First-principles data

## Au2AgAl (R-3m, rhombohedral)
BEEF-vdW results
cell volume per atom: 18.1 Å³/atom

## Sr3CaS4 (P4/mmm, tetragonal)
MACE-MPA-0+D3(BJ) (machine-learned potential) results
cell volume per atom: 25.8 Å³/atom

## Hf2RhCu3 (P4mm, tetragonal), at a pressure of 8 GPa
vdW-DF3-opt1 results
cell volume per atom: 14.3 Å³/atom

## GaSn3C3N (Pm, monoclinic)
LDA results
cell volume per atom: 14.3 Å³/atom

## YInGa2N4 (I-4, tetragonal)
PBEsol results
cell volume per atom: 13.8 Å³/atom

## PdTeSe4 (C2/m)
rVV10 results
cell volume per atom: 25.2 Å³/atom

## KZnSb (P63/mmc, hexagonal)
r2SCAN results
cell volume per atom: 31.2 Å³/atom
experiment: volume = 31.24 Å³/atom (diffraction)

## t-LaNbO4
SevenNet-0 (machine-learned potential) results
cell volume per atom: 14.5 Å³/atom
experiment: LaNbO4 (C2/c): volume = 13.85 Å³/atom (diffraction)